Computed values

With r²SCAN, we obtain for NbMnSi2 in #4 (+1.6% strain applied along the [010] axis) a magnetic moment of 0.54 μB per atom.
Calculations on rock-salt PbSe with GGA-PBEsol yield a volume of 28.3 Å³ per atom. In the lab, it shows a volume of 28.67 Å³/atom (298 K, diffraction).
With GW (G0W0 from PBE), we obtain for beta-GaSe in #194 a theoretical band gap of 1.79 eV. In experiments on it, the band gap is 2.0 eV.
With PBEsol+U, we obtain for monoclinic WNiO4 (uniaxially strained by +1.5% along [001], zero transverse strain) a theoretical band gap of 2.40 eV. Experimentally, WNiO4 (P2/c) has an optical gap of 3.0 eV (from a Tauc plot that assumes an indirect gap, at room temperature, by optical absorption, on a platelet of compacted powder).
With GGA-PBE, we obtain for GaB5N3P3 in #156 (remark: doubtful: it includes the strain energy of another functional's geometry) a formation energy of 0.19 eV per atom.
With PET-OMat-S (machine-learned potential), we obtain for Tl in #229 a longitudinal speed of sound in a polycrystal of 1.695 km/s, a transverse speed of sound in a polycrystal of 0.576 km/s and an elastic Debye temperature of 61.82 K. In the lab, Tl (P63/mmc) shows a transverse speed of sound of 480 m/s, or 0.48 km/s and a Debye temperature of 79 K (0 K, calorimetric, low-temperature limit). In the lab, Tl (hcp, P63/mmc) shows a longitudinal speed of sound of 1630 m/s.
Calculations on WCoSr2S6 in #225 (at 8 GPa) with GGA-PBE yield a lattice constant a of 9.137 Å, a density of 5.315 g/cm³, a mean distance to the nearest neighbour of 2.444 Å, a shortest distance from S to its first shell of neighbours of 2.234 Å, a longest distance from S to its first shell of neighbours of 2.334 Å and a change in volume of -8.531 %.
With HSE, we obtain for GeScSbS4 in #160 a theoretical smallest direct gap of 0.716 eV.
With MACE-MPA-0 (machine-learned potential), we obtain for Ni7PtGe2Si6 in #6 (ε_biax = +1.2% in the (010) plane) an energy relative to the unstrained cell of 1.500 meV/atom and a mean in-plane stress, positive in tension of 1.550 GPa.
Calculations on In in #229 with AM05 yield a density of states within about 0.2 eV of the Fermi level of 0.469 states/eV per atom, a mean Fermi velocity of 14.97 10⁵ m/s, an elastic constant C11 of 41.38 GPa, an elastic constant C12 of 44.05 GPa and an elastic constant C44 of 11.77 GPa.
Calculations on VK2S2O7 in #18 with PBE+U yield a formation energy of -1.85 eV per atom.
With PET-OMat-S (machine-learned potential), we obtain for PtIr3GeSi3 in Pm a formation energy of -0.62 eV per atom.